## Ra₂AsI in #166, under uniaxial strain of -3% in the [11-20] direction, other dimensions fixed
HLE17 results
theoretical lowest direct bandgap: 1.859 eV

## MgCd₂HgTe₄ in #156
HSE06 results
theoretical lowest direct bandgap: 1.141 eV

## CuAlTe₂ in #122, +1.5% (100) biaxial strain
r2SCAN results
theoretical lowest direct bandgap: 1.571 eV
measured: unstrained CuAlTe2 (I-42d): band gap 2.06 eV

## akimotoite (MgSiO₃) in #148, under uniaxial strain of +4.5% in the [0001] direction
LDA results
theoretical lowest direct bandgap: 5.826 eV
measured: unstrained MgSiO3 (enstatite, Pbca): band gap 8.8 eV (300 K, normal-incidence specular reflectance)

## CuHg₂AlS₄ in #121, using the CuHg₂AlSe₄ cell parameters
HSE06 results
theoretical lowest direct bandgap: 1.058 eV

## Mg₂STe in #160
LDA results
theoretical lowest direct bandgap: 1.354 eV

## InAlSb₂ in #115
PBEsol+SOC results
theoretical lowest direct bandgap: 0.260 eV

## SnSb₂Te₄ in #166, -2.4% (0001) biaxial strain
r2SCAN+rVV10 results
theoretical lowest direct bandgap: 0.482 eV

## ZrO₂ in #137, under uniaxial strain of +2% in the [001] direction
HSE06 results
theoretical lowest direct bandgap: 5.856 eV
measured: ZrO2 (tetragonal, P42/nmc): smallest direct gap 5.87 eV (film, nanostructure, 5 nm layers in Al2O3 nanolaminate, Al2O3 absorption subtracted, optical transmission and reflection)

## LaPbSbO6 in P312, at 20 GPa
DD-r2SCANH results
theoretical lowest direct bandgap: 5.326 eV

## GaAl₃N₂P₂ in #6
revM06 results
theoretical lowest direct bandgap: 3.180 eV

## half-Heusler ZrIrSb
WC results
theoretical lowest direct bandgap: 1.696 eV
measured: smallest direct gap 1.9 eV (powder, diffuse reflectance)

## K₃AlP₂ in #72, +0.8% (001) biaxial strain
DSH results
theoretical lowest direct bandgap: 1.985 eV

## PbCl₄ in #121
HSE06+D3 results
theoretical lowest direct bandgap: 3.506 eV

## orthorhombic Sb₂Se₃ in #62, -2% (010) biaxial strain
rVV10 results
theoretical lowest direct bandgap: 0.706 eV
measured: unstrained Sb2Se3 (orthorhombic, Pnma): smallest direct gap 1.17 eV (298 K)

## MgGa₂SiN₄ in #121, -1.5% (001) biaxial strain
r2SCAN0 results
theoretical lowest direct bandgap: 5.532 eV

## Mg₄CdSe₅ in #160
PBE0+SOC results
theoretical lowest direct bandgap: 3.174 eV

## Mg₂Zn₂SeTe₃ in #8
r2SCAN+D3(BJ)-ATM results
theoretical lowest direct bandgap: 1.841 eV

## LiO in #12, under uniaxial strain of -2.4% in the [010] direction
PBE0-1/3 results
theoretical lowest direct bandgap: 6.809 eV
measured: unstrained LiO (P63/mmc): optical gap 3.0 eV (powder, 295 K, UV/Vis diffuse reflectance)

## CsCdTlCl₆ in #149, +0.75% (0001) biaxial strain
r2SCAN50+SOC results
theoretical lowest direct bandgap: 6.499 eV

## SrMg₂P₂O₈ in #147
HSE06 results
theoretical lowest direct bandgap: 6.710 eV

## zinc blende MgSe in #216, (001) in-plane biaxial strain of +3%, no out-of-plane cell relaxation
HSE06 results
theoretical lowest direct bandgap: 3.293 eV
measured: unstrained MgSe (zincblende, F-43m): band gap 4.0 eV

## ZrPbO4 in I41md
evGW0@r2SCAN results
theoretical lowest direct bandgap: 1.865 eV

## ScAgSe₂ in #160, under uniaxial strain of +3% in the [0001] direction, other dimensions fixed
MS-B86bl results
theoretical lowest direct bandgap: 1.633 eV